Simulation summary

Ir$_{3}$Ni$_{2}$ (space group R-3m) by PET-OMat-S (machine-learned potential) => ΔH$_{f}$ 0.03 eV atom⁻¹
Au$_{5}$In$_{4}$Bi (space group P3m1) by PET-OMAD-S (machine-learned potential) => lowest optical phonon frequency at Γ (imaginary shown as negative) 20.60 cm-1
Pt$_{2}$PdMn$_{3}$ (space group P3m1) by DFT (PBEsol) (remark: not the ground state) => c$_{13}$ 96.33 GPa, c$_{33}$ 298.9 GPa, c$_{44}$ 69.88 GPa, largest local spin magnetic moment μ$_{spin}$ 3.552 μ_B, Voigt-Reuss-Hill Poisson ratio ν$_{VRH}$ 0.300, longitudinal wave speed c$_{L}$ in a polycrystal 4.471 km s⁻¹
SbSe$_{2}$ (space group R-3m) by rVV10 (remark: doubtful: it relaxed to a cell whose proportions differ from the given one's by over 8%) => density of states N(E) averaged over approximately E$_{F}$ ± 0.2 eV 0.715 states/eV per atom
FeCo$_{3}$Ni$_{3}$ (space group I4mm) by DFT (r2SCAN) => mean atomic volume 10.8 Å³ per atom
orthorhombic GeS (space group Pnma), +5.4% shear deformation between [010] and [001] by rev-vdW-DF2 => strong-absorption edge at α = 10 × 10⁴ cm⁻¹ 1.787 eV, R at 589 nm 44.83 %, n(589 nm) 4.813, n(193 nm) 1.167, optical constant k at λ = 193 nm 2.530 [measured: unstrained GeS (Pnma): refractive index 3.48 (at 589 nm)]
Sr3SiO (space group Pnma) by PBEsol0 => calculated minimum direct band gap 1.336 eV [measured: optical gap 0.84 eV (from a Tauc plot for a direct gap, at room temperature, by diffuse reflectance, on a pressed powder)]
CrMn$_{2}$I$_{6}$ (space group C2/m) by r²SCAN+rVV10 => lattice parameter along the a axis 7.250 Å, b-axis lattice constant 4.054 Å, unit-cell parameter c 20.54 Å, crystallographic density D$_{x}$ 5.084 g/cm^3, average distance from each atom to its closest neighbor 2.851 Å, β (conventional cell) 91.94 degrees